Simulation summary

Formula & Space group & Case & Theory & Remark & Result & observed \\
\hline
Si8C7Ge & P3m1 & - & rev-vdW-DF2 & - & lattice parameter a 3.071 Å; length of lattice vector c 23.48 Å; density ρ 3.302 g/cm³; average nearest-neighbor distance 1.924 Å & - \\
tin phosphide Sn4P3 & R-3m, #166 & - & MACE-MPA-0 (machine-learned potential) & - & V/N 23.7 A^3/atom & - \\
titanium oxide TiO2 & Fd-3m, #227 & P = 1.5 GPa & MACE-MPA-0 (machine-learned potential) & - & V/N 24.4 A^3/atom & TiO2 (P42/mnm) at ambient pressure: volume = 10.40 Å³/atom (diffraction) \\
L12 PtNi3 & Pm-3m & on the lattice of PtCu3 & PET-OMat-S (machine-learned potential) & - & K0 148 GPa & - \\
Zr2NbO6 & P-3m1 & - & DFT (LDA) & - & calculated energy gap 0.00 eV & - \\
GeSiN2O & Cm, #8 & - & DFT-PBE & - & minimum first-shell coordination distance d_min of N 1.725 Å; first-shell N bond distance (max.) 1.852 Å & - \\
strontium zirconium lead oxide Sr2ZrPbO6 & P4/mmm, #123 & - & DFT-PBEsol & - & formation energy from the elements -2.52 eV atom⁻¹ & - \\
lanthanum iridium silicide LaIr3Si2 & P6/mmm, #191 & - & PBE+rVV10L & - & V/N 16.9 A^3/atom & - \\
MnCoPd3Ni3 intermetallic & P-4m2, #115 & +3% (100) biaxial strain & PW91 & - & calculated energy gap 0.00 eV & - \\
nickel silicide Ni3Si & Pm-3m, #221 & - & MS2 & doubtful & DOS within ~0.2 eV of EF 0.515 states/eV per atom & - \\
LiKH2S2 & P-4m2, #115 & - & RPBE+D3 & doubtful & directionally averaged hole effective mass (harmonic mean) 1.299 m0 & - \\
MoWS3Se & P3m1, #156 & P = 1 GPa & PBE+D3(BJ) & - & lattice parameter a 3.172 Å; length of lattice vector c 12.12 Å; density ρ 7.154 g/cm³; average nearest-neighbor distance 2.422 Å; minimum first-shell coordination distance d_min of Mo 2.393 Å; first-shell Mo bond distance (max.) 2.515 Å & - \\
CSi2N4 & P21/m, #11 & - & DFT-PBE & - & calculated direct band gap 2.432 eV & - \\
tungsten sulfide WS3 & Pm-3m, #221 & -1.2% (111) biaxial strain & rev-vdW-DF2 & doubtful & strain energy per atom 2.705 meV atom⁻¹ & - \\
MnFe intermetallic & Pm-3m, #221 & uniaxial [111] strain of -1.5% & MEAM (force field) & - & V/N 11.9 A^3/atom & - \\
nickel aluminum arsenide Ni2AlAs & Pmn21, #31 & - & DFT-PBE & - & first-shell Al bond distance (max.) 2.818 Å & - \\
Ni3Pt2Ge2Si3 & P3m1, #156 & - & DFT (r2SCAN) & - & formation energy from the elements -0.08 eV atom⁻¹ & - \\
HfMg2SiO6 & R3, #146 & - & DFT-PBEsol & - & calculated direct band gap 4.813 eV & - \\
In4P3As & R-3m, #166 & - & GFN1-xTB (tight binding) & - & V/N 19.8 A^3/atom & - \\
CuPt-ordered In2PAs & R3m & - & DFT-PBEsol & - & density ρ 5.198 g/cm³; average nearest-neighbor distance 2.570 Å; lattice parameter a 4.231 Å; length of lattice vector c 20.74 Å; average distance from the In site to its 4 nearest neighbors 2.592 Å & - \\
Hf2ZrTiO8 & P2 & -0.8% uniaxial strain along [001] & hybrid DFT (HSE06) & - & calculated direct band gap 4.495 eV & - \\
AlIn3P2As2 & Cm, #8 & - & PW91 & - & electron effective mass m* 0.05 m0 & - \\
ZrVS4 & P-3m1 & +1% biaxial strain in the (0001) plane & PBE+D3(BJ) & doubtful & DOS within ~0.2 eV of EF 0.314 states/eV per atom; spin polarization around the Fermi energy 83.65 % & - \\
IrCuAl4 intermetallic & P4/mmm, #123 & - & DFT-PBEsol & - & V/N 16.6 A^3/atom & - \\
MgCdZn2O4 & Cm & - & DFT-PBEsol & - & V/N 12.9 A^3/atom & - \\
lithium strontium tantalum sulfide Li2SrTa2S7 & I4/mmm, #139 & - & DFT-PBEsol & - & density ρ 4.837 g/cm³; average nearest-neighbor distance 2.469 Å; lattice parameter a 4.854 Å; length of lattice vector c 20.04 Å; mean first-shell distance ⟨R⟩ for the S site 2.481 Å & - \\
CuHf & Pm-3m & - & DFT (LDA) & doubtful & DOS within ~0.2 eV of EF 1.409 states/eV per atom & - \\
Pb2Ge2Se3Te3 & Cm, #8 & - & DFT (LDA) & - & formation energy from the elements -0.14 eV atom⁻¹ & - \\
tungsten ruthenium iridium oxide WRuIr2O8 & Pmmm, #47 & - & MACE-MPA-0 (machine-learned potential) & - & V/N 11.4 A^3/atom & - \\
Cd5Ge3O8 & Cm & - & rVV10 & - & density ρ 5.443 g/cm³; average nearest-neighbor distance 2.015 Å; lattice parameter a 6.196 Å; b-axis lattice constant 6.146 Å; length of lattice vector c 14.55 Å; lattice parameter β (conventional cell) 90.83 ° & - \\
Sn3GeO8 & Cmmm, #65 & - & SevenNet-l3i5 (machine-learned potential) & - & ΔE vs. Pmm2 order -10.84 meV atom⁻¹ & - \\
Ti3Ta3Al2C4 & P3m1 & +1% biaxial strain in the (10-10) plane & DFT-PBEsol & - & DOS within ~0.4 eV of EF 0.323 states/eV per atom; strain energy per atom 3.494 meV atom⁻¹; average in-plane stress (tensile positive) 4.181 GPa & - \\